DFT results

Task: estimate the r²SCAN result for orthorhombic ordered Hf₀.₅Ti₀.₅B₂ [Pmmm].
Answer: enthalpy of formation -1.1 eV atom⁻¹

Task: estimate the PET-OMat-S (machine-learned potential) result for Ba2MgCdAu4Zn4 [C2/m] (on the lattice of Ba2MgInAu4Zn4) (remark: without LO-TO splitting).
Answer: highest phonon wavenumber at q = 0 (without LO–TO splitting) 202 cm⁻¹

Q: What does GGA-PBEsol give for orthorhombic HfPtSi [Imm2]?
A: The electronic density of states near the Fermi level (within about 0.2 eV) is 0.502 states/eV per atom, the G_VRH is 87.50 GPa, the isotropic Young's modulus in the Voigt–Reuss–Hill (VRH) scheme is 228.9 GPa, the total-energy difference E − E_Pnma is 62.39 meV/atom, the ν (Hill average) is 0.308 and the polycrystalline longitudinal sound velocity is 4.792 km/s.

Task: estimate the SevenNet-l3i5 (machine-learned potential) result for trigonal AlGaNP [P3m1] (-2.25% uniaxial strain along [11-20]) (remark: without LO-TO splitting).
Answer: highest phonon wavenumber at q = 0 (without LO–TO splitting) 656 cm⁻¹

Task: estimate the GGA-PBEsol result for tetragonal PRu₂SiY [I4mm] (on the lattice of YFe2SiP).
Answer: wavenumber of the lowest-lying optical phonon at the Brillouin zone centre (negative if imaginary) 181.2 cm⁻¹

Task: estimate the SevenNet-l3i5 (machine-learned potential) result for V2TaNbN4 [P3m1].
Answer: elastic stiffness coefficient c44 47.67 GPa, ν (Hill average) 0.411, polycrystalline longitudinal sound velocity 5.848 km/s, polycrystalline transverse sound velocity 2.274 km/s and θ_D from elastic constants 336.4 K

Task: estimate the HSE result for monoclinic lanthanum yttriate (LaYO₃) [P2₁/m] (on the lattice of LaScO3).
Answer: calculated direct band gap 4.812 eV

Q: What does r²SCAN give for CaCu2Sn [R-3m] (on the lattice of CaPd2Sn)?
A: The wavenumber of the lowest-lying optical phonon at the Brillouin zone centre (negative if imaginary) is 37.01 cm⁻¹, the basal-plane ρ_e-ph at 300 K is 15.89 micro-ohm cm, the phonon-limited resistivity along the c axis at 300 K is 70.29 micro-ohm cm, the electron-phonon coupling constant λ is 0.326 and the mean free path l_e of conduction electrons at 300 K is 11.45 nm.

Task: estimate the GGA-PBEsol result for IrPtCu [P4/nmm] (remark: without LO-TO splitting).
Answer: highest phonon wavenumber at q = 0 (without LO–TO splitting) 242 cm⁻¹

Q: What does r²SCAN give for trigonal AsB₄N₂P [P3m1] (at 3 GPa)?
A: The change in cell volume is -1.425 %.

Q: What does r²SCAN give for cubic elemental chromium (Cr) [Im3̄m]?
A: The highest Gamma-point phonon wavenumber of the calculated cell is 300.8 cm⁻¹, the ν (Hill average) is 0.304, the polycrystalline longitudinal sound velocity is 7.701 km/s, the polycrystalline transverse sound velocity is 4.089 km/s and the θ_D from elastic constants is 608.1 K.
Experimentally, it has a Poisson's ratio of 0.21 (polycrystal, 295 K), a longitudinal speed of sound of 6608 m/s (293 K), a transverse speed of sound of 4005 m/s (293 K) and a Debye temperature of 630 K (calorimetric, low-temperature limit).

Task: estimate the r²SCAN result for monoclinic ordered Sn₃.₅Ge₃Si₀.₅Pb [Pm].
Answer: density ρ 5.903 g cm⁻³, average nearest-neighbour interatomic distance 2.615 Å, unit cell dimension a 6.221 Å, cell length b 4.385 Å, c-axis length 17.63 Å and cell angle beta (conventional cell) 90.16 degrees

Q: What does r²SCAN give for cubic ordered Al₀.₇₅In₀.₂₅Se [Pm3̄m] (+0.8% uniaxial strain along [110])?
A: The average volume per atom is 22 A^3/atom.

Task: estimate the rVV10 result for PtO2 [R-3m].
Answer: average volume per atom 12 A^3/atom

Task: estimate the OFR2 result for triclinic Se₃Sn₃Te₅Zr [P1] (remark: doubtful: it includes the strain energy of another functional's geometry).
Answer: mixing enthalpy with respect to P2/m ZrSn₃Se₈ and P2/m ZrSn₃Te₈ 3.150 meV/atom

Q: What does r²SCAN give for monoclinic BaCdO₆SrTe [Cm]?
A: The ε_s is 20.

Task: estimate the HISS result for monoclinic Au₄Ba₂InMgZn₄ [C2/m].
Answer: electronic density of states near the Fermi level (within about 0.4 eV) 0.354 states/eV per atom

Q: What does r²SCAN give for rhombohedral In₅N₃P₂ [R3̄m] (remark: without LO-TO splitting)?
A: The highest phonon wavenumber at q = 0 (without LO–TO splitting) is 451 cm⁻¹.

Q: What does MGGAC give for Ba2RuInO6 [Fm-3m] (+1.5% biaxial strain in the (111) plane) (remark: not the ground state)?
A: The magnetic moment per atom is 0.3 μ_B/atom.

Q: What does PET-MAD-S 1.6 (machine-learned potential) give for tetragonal GeTeY [P4/nmm]?
A: The B_0 is 57 GPa.

Q: What does HISS give for monoclinic NbS₄Te₂W₂ [Cm] (at 1.5 GPa)?
A: The electronic density of states near the Fermi level (within about 0.2 eV) is 0.252 states/eV per atom.

Q: What does r²SCAN+D3(BJ) give for tetragonal Ir₂VZn [P4/mmm] (at 4 GPa)?
A: The average volume per atom is 13 A^3/atom.

Task: estimate the r²SCAN result for TaGe2 [P6222].
Answer: wavenumber of the lowest-lying optical phonon at the Brillouin zone centre (negative if imaginary) 73.08 cm⁻¹

Task: estimate the MACE-MPA-0 (machine-learned potential) result for rhombohedral Al₃Sr₂Zn [R3̄m].
Answer: G_VRH 30.95 GPa, isotropic Young's modulus in the Voigt–Reuss–Hill (VRH) scheme 74.61 GPa, elastic stiffness coefficient c11 83.18 GPa, elastic stiffness coefficient c12 20.97 GPa, elastic stiffness coefficient c13 20.81 GPa and elastic stiffness coefficient c33 88.30 GPa

Task: estimate the GGA-PBEsol result for monoclinic As₃Ca [C2/m].
Answer: calculated electronic band gap 0.0 eV
Measurements on As3Ca (P-1) find a band gap of 0.17 eV (roughly, at an unstated temperature, by magneto-infrared spectroscopy, on a single crystal).

Q: What does r²SCAN-L give for Ir2CuAgAl4 [C222]?
A: The average volume per atom is 14 A^3/atom.

Task: estimate the SevenNet-l3i5 (machine-learned potential) result for Mg2ZnCdTe4 [Pm] (+2.4% biaxial strain in the (001) plane).
Answer: strain energy per atom 6.319 meV/atom and mean biaxial stress (tension positive) 1.233 GPa

Task: estimate the GGA-PBEsol result for rhombohedral ordered Cd₀.₂₅Zn₀.₇₅Se₀.₂₅Te₀.₇₅ [R3m].
Answer: electron effective mass m* 0.08 m₀

Task: estimate the SevenNet-l3i5 (machine-learned potential) result for tetragonal CuFe₂Ni₃ [P4/mmm].
Answer: elastic stiffness coefficient c44 94.45 GPa, ν (Hill average) 0.316, polycrystalline longitudinal sound velocity 5.270 km/s, polycrystalline transverse sound velocity 2.735 km/s and θ_D from elastic constants 403.8 K

Q: What does HSEsol give for hexagonal AgIn₂ [P6₃/mmc]?
A: The average volume per atom is 22 A^3/atom.
In the lab, AgIn2 (I4/mcm) shows a volume of 22.17 Å³/atom (diffraction).

Q: What does GGA-PBEsol give for tetragonal AlHfO₆Ta [P4₂nm]?
A: The B_0 is 224 GPa.

Task: estimate the TASK result for trigonal F₆SrVZn [P312].
Answer: magnetic moment per atom 0.3 μ_B/atom